First-principles data

inverse Heusler Mn2CoAl was studied in DFT (r2SCAN), where its total magnetic moment per atom equals 1.95 μ_B/atom. In experiments on Mn2CoAl (F-43m), the net moment is 0.482 μB/atom (on a polycrystal).
The (100) surface of WCrB (space group Pnma) (8.8 Å film) was studied in hybrid DFT (HSE06), where its calculated band gap equals 0.00 eV.
Cd4ZnSeTe4 (space group R3m) was studied in DFT-LDA, where its directionally averaged hole effective mass (harmonic mean) equals 0.108 m₀.
Within DFT (PBEsol), arsenic at the sulfur position (As_S) (site 2 of 2) in Pb7S3Se4 (space group C2/m) (substitution level 1/9) is found to have a calculated gap between the highest occupied and lowest unoccupied levels of 0.000 eV.
Within DFT (r2SCAN), FePt8 (space group I4/mmm) is found to have a total magnetic moment per atom of 0.64 μ_B/atom.
Within hybrid DFT (HSE06), a (110) slab of Ta-Zn compound Ta8Zn (~14 Å thick) is found to have an E_vac − E_F of 5.07 eV.
Within r2SCAN+rVV10, zinc at the silver position (Zn_Ag) (site 2 of 2) in Ag2SbAlTe4 (space group I-4) (substitution level 1/10) (remark: doubtful: it relaxed to a cell whose proportions differ from the given one's by over 8%) is found to have a ΔE_sub of -0.29 eV.
Zirconium at the calcium position (Zr_Ca) in Sr-Ca-Ir compound Sr2Ca6Ir (space group Fm-3m) (substitution level 1/24) was studied in r2SCAN+SOC (remark: doubtful: it includes the strain energy of another functional's geometry), where its ΔE_sub equals 1.06 eV.
Within PET-OMAD-S (machine-learned potential), the hafnium rhodium carbide Hf2Rh6C (space group Fm-3m) is found to have an aggregate compressional wave velocity V_P of 5.215 km/s, a polycrystalline transverse sound velocity of 2.744 km/s and a Θ_D (elastic) of 380.4 K.
Hg substituting for Cu in Cu2B2S3Se (space group C2) (1 in 8) was studied in DFT-LDA (remark: doubtful: it includes the strain energy of another functional's geometry), where its ΔE_sub equals 2.78 eV.
A freestanding sheet of Mo3S5Te was studied in r2SCAN-L (remark: doubtful), where its conduction band minimum below the vacuum level equals 3.84 eV.
Phosphorus at the antimony position (P_Sb) in francium manganese antimonide FrMnSb (space group P4/nmm) (substitution level 1/8) was studied in hybrid DFT (HSE06), where its ΔE_sub equals -0.07 eV.
Within DFT (PBEsol), oxygen at the nitrogen position (O_N) (site 5 of 5) in Hf6Zr2CN7 (space group Pmmm) (substitution level 1/14) is found to have an average DOS within approximately ±0.4 eV of the Fermi level of 0.293 states/eV per atom.
Within r2SCAN+rVV10, Li2MnTeO6 (space group R3) is found to have a maximum spin magnetic moment on a single atom of 2.603 Bohr magnetons.
Nb substituting for V (site 1 of 2) in V3Cr5 (space group Cmmm) (1 in 12) was studied in optB88-vdW (remark: doubtful: it includes the strain energy of another functional's geometry), where its ΔE_sub equals 0.66 eV.
Ga substituting for Sb in famatinite Cu3SbS4 (space group I-42m) (1 in 4) was studied in r2SCAN+D3(BJ)-ATM+SOC, where its average DOS within approximately ±0.4 eV of the Fermi level equals 0.372 states/eV per atom.
A neutral Ga vacancy (5-fold site) in Ca3Pt2Ga9 (space group C2/m) (28-atom cell, from the pure elements) was studied in hybrid DFT (HSE06) (remark: doubtful: it includes the strain energy of another functional's geometry), where its ΔE_f equals 1.27 eV.
the hafnium zirconium zinc nitride Hf2Zr16Zn3N3 (space group P-1) (dopants far apart) was studied in DFT (PBEsol), where its average DOS within approximately ±0.4 eV of the Fermi level equals 0.849 states/eV per atom and its E_int of the pair (< 0 for attraction) equals 0.008 eV.
Within DFT (PBEsol), indium at the mercury position (In_Hg) in AgHg2BS4 (space group Pmn2_1) (substitution level 1/8) is found to have a ΔE_sub of 0.07 eV.
Within DFT (r2SCAN), a (11-20) slab of Be-Hf compound Be2Hf (space group P6/mmm) (9.4-Å-thick slab) is found to have an E_vac − E_F of 4.31 eV.
In substituting for Au in LaAuBi (space group P63/mmc) (1 in 12) was studied in DFT (r2SCAN), where its unit-cell parameter a equals 4.829 Å, its lattice parameter c equals 17.18 Å, its average distance from the dopant site to its 7 nearest neighbors equals 3.142 Å and its relative change in volume per atom equals 0.952 %.
Within SOGGA, a (101) slab of Sc-Cr-Ga compound ScCr2Ga4 (space group I4/mmm) (11.8-Å-thick slab) (remark: doubtful) is found to have an average DOS within approximately ±0.2 eV of the Fermi level of 0.608 states/eV per atom, a spin polarisation near the Fermi level of -19.40 % and a maximum spin magnetic moment on a single atom of 2.941 Bohr magnetons.
Within DFT (r2SCAN), a neutral zirconium monovacancy (V_Zr) (next to 3 Mg, 12 Ni and 1 Zr) in Mg-Zr-Ni compound MgZr3Ni8 (space group Cm) (36-atom supercell) is found to have an average DOS within approximately ±0.4 eV of the Fermi level of 0.773 states/eV per atom.
A (110) slab of Mg-La-Sc compound Mg3La4Sc (t ≈ 11 Å, outermost La atoms replaced with Y) was studied in SOGGA, where its E_vac − E_F equals 3.28 eV.